DFT results

vdW-DF predicts that CrTaSe4 (space group Cmmm) (remark: doubtful: it includes the strain energy of another functional's geometry) has an E_form of -0.5 eV per atom. GGA-PBEsol gives orthorhombic Ba2Si3 (space group Imm2) an E_form of -0.3 eV per atom. r²SCAN gives monoclinic In4NPAs2 (space group Pm) (remark: doubtful: it includes the strain energy of another functional's geometry) an E_form of -0.2 eV per atom. MACE-MPA-0+D3(BJ) (machine-learned potential) predicts that GaAlN2 (space group Pm) has an E_form of -1.1 eV per atom. MACE-MPA-0 (machine-learned potential) gives EuCaHfTiO6 (space group F-43m) an E_form of -3.3 eV per atom. LDA gives cubic platinum monosilicide (space group Fm-3m) (remark: doubtful: it includes the strain energy of another functional's geometry) an E_form of -0.3 eV per atom. In the lab, PtSi (Pnma) shows a formation enthalpy of -120 kJ/mol (298.15 K). RPBE predicts that tetragonal NbZr3O8 (space group P-4m2) (remark: doubtful: it includes the strain energy of another functional's geometry) has an E_form of -2.9 eV per atom. LDA gives trigonal NbSnSe4 (space group P-3m1) (remark: doubtful: it includes the strain energy of another functional's geometry) an E_form of -0.5 eV per atom. GGA-PBE gives rhombohedral YSc3GaN5 (space group R3m) (remark: doubtful: it includes the strain energy of another functional's geometry) an E_form of -1.4 eV per atom. PET-MAD-S 1.6 (machine-learned potential) predicts that orthorhombic HfTiCu2Ge2 (space group Cmmm) has an E_form of -0.5 eV per atom. r²SCAN gives hexagonal beryllium silicon nitride (space group P-6m2) (remark: doubtful: it includes the strain energy of another functional's geometry) an E_form of -0.3 eV per atom. GGA-PBEsol predicts that rhombohedral Hf5C2N3 (space group R-3m) has an E_form of -1.6 eV per atom. GGA-PBEsol gives Zr4TiC2N3 (space group I4/mmm) an E_form of -1.5 eV per atom. MACE-MPA-0 (machine-learned potential) gives cubic zirconium oxide sulfide (space group F-43m) an E_form of -1.8 eV per atom. PET-OMat-S (machine-learned potential) predicts that tetragonal MoGeSi (space group I4mm) has an E_form of -0.3 eV per atom. GGA-PBE predicts that trigonal TaHfC2 (space group P-3m1) has an E_form of -0.4 eV per atom. MACE-MPA-0 (machine-learned potential) gives rhombohedral CuGaC2O6 (space group R-3) an E_form of -1.4 eV per atom. PET-OMat-S (machine-learned potential) gives orthorhombic GeSc2SeTe3 (space group Imm2) an E_form of -0.9 eV per atom. GGA-PBE predicts that rhombohedral HfNbO4 (space group R-3m) has an E_form of -3.0 eV per atom. PET-OMAD-S (machine-learned potential) predicts that orthorhombic CuTaS3 (space group Amm2) has an E_form of -0.5 eV per atom. optB88-vdW predicts that trigonal ScAlN2 (space group P3m1) has an E_form of -1.7 eV per atom. GGA-PBE gives rhombohedral BAlSb2 (space group R3m) an E_form of 0.3 eV per atom. r²SCAN+rVV10 gives rhombohedral AsPSeTe2 (space group R3m) an E_form of 0.1 eV per atom. LDA gives tetragonal potassium chlorostannate (remark: doubtful: it includes the strain energy of another functional's geometry) an E_form of -1.8 eV per atom. When K2SnCl6 (Fm-3m) is measured, the formation enthalpy is -1518 kJ/mol, or -1.748 eV/atom (single crystal, 298 K). LDA gives tetragonal BaPbHf2O6 (space group P4/mmm) (remark: doubtful: it includes the strain energy of another functional's geometry) an E_form of -3.2 eV per atom. GGA-PBEsol gives tetragonal CsPtGe3 (space group I4mm) an E_form of -0.2 eV per atom. GGA-PBEsol predicts that rhombohedral MgPbSSe (space group R3m) has an E_form of -0.9 eV per atom. GGA-PBEsol predicts that trigonal MgZn2Te3 (space group P3m1) has an E_form of -0.5 eV per atom. rev-vdW-DF2 gives rhombohedral Ge3BiGaTe6 (space group R3m) an E_form of -0.1 eV per atom. r²SCAN predicts that tetragonal RbCs3BrICl2 (space group P4/mmm) (remark: doubtful: it includes the strain energy of another functional's geometry) has an E_form of -2.1 eV per atom. revPBE gives polar orthorhombic hafnium dioxide (space group Pca2_1) an E_form of -3.3 eV per atom. In the lab, HfO2 (phase not stated) shows a formation enthalpy of -273.6 kcal/mol (298.15 K, combustion calorimetry). RPBE predicts that tetragonal BaPb3Al2Nb2O12 (space group I4mm) (remark: doubtful: it includes the strain energy of another functional's geometry) has an E_form of -2.1 eV per atom.